Calculated properties

compound, space group, case, method, remark, result, measured
orthorhombic MgZnSn₂As₄, No. 39, -, hybrid DFT (HSE06), doubtful: it includes the strain energy of another functional's geometry, energy relative to the I-4 order 26.77 meV/atom, -
monoclinic C₆N₆O₃, No. 14, under 6 GPa pressure, HSEsol, -, computed smallest direct gap 4.713 eV, -
monoclinic CrTa₄NbC₆, No. 10, -, HISS, -, volume 10.7 Å³ per atom, -
tetragonal BeCu₂TiTe₄, No. 82, -, PET-MAD-S 1.6 (machine-learned potential), without LO-TO splitting, top optical phonon 387 cm⁻¹, -
hexagonal graphite (C), -, -0.75% [11̄00] uniaxial strain, r2SCAN+rVV10, -, "energy relative to the unstrained cell 1.729 meV/atom; uniaxial stress, positive in tension -8.243 GPa", -
tetragonal MnAg₉Au₂, No. 123, constrained to the MnPd₉Au₂ lattice, DFT (PBEsol), -, density of states within about 0.4 eV of the Fermi level 0.340 states/eV per atom; spin polarisation near the Fermi level -35.53 %; largest spin moment on one atom 3.803 μB; magnetocrystalline anisotropy (positive for an easy axis) -0.051 meV/atom; magnetocrystalline anisotropy per volume (positive for an easy axis) -0.546 MJ/m³; orbital moment of the most magnetic element 0.000 μB, -
orthorhombic NiAg₃Cu₄, No. 25, -, DFT (PBEsol), -, computed band gap 0.00 eV, -
triclinic ZnGaAlSe₂TeS, No. 1, -, optB88-vdW, -, computed band gap 1.58 eV, -
CdZnSnSe4, I-4, -, DFT-LDA, -, computed band gap 0.73 eV, -
tetragonal Al₂SiO, No. 122, -, BEEF-vdW, -, density of states within about 0.2 eV of the Fermi level 0.060 states/eV per atom, -
monoclinic Ag₂CuSiS₂Se₂, No. 5, -, PET-MAD-S 1.6 (machine-learned potential), -, bulk modulus 60 GPa, -
monoclinic BaMg₃Ge₈O₂₀, No. 6, -, DFT (r2SCAN), -, density 5.394 g/cm³; mean distance to the nearest neighbour 1.892 Å; lattice constant a 7.408 Å; lattice constant b 5.695 Å; lattice constant c 8.109 Å; β of the conventional cell 90.58 °, -
orthorhombic InSn₂Sb₃, No. 63, -, DFT (r2SCAN), -, density 6.918 g/cm³; mean distance to the nearest neighbour 3.045 Å; lattice constant a 6.123 Å; lattice constant b 18.48 Å; lattice constant c 6.089 Å; mean distance from the In site to its 4 nearest neighbours 3.053 Å, -
monoclinic MnSn₂O₂Cl₂, No. 12, parallel spins, MS1, -, net moment 0.71 μB per atom, -
trigonal U₂N₃, No. 164, -, OFR2, -, volume 13.4 Å³ per atom, volume 13.82 Å³/atom (diffraction)
trigonal Pd₂AuTe₆, No. 162, ε_biax = -2.4% in the (0001) plane, r2SCAN-L, doubtful, density of states within about 0.2 eV of the Fermi level 0.532 states/eV per atom, -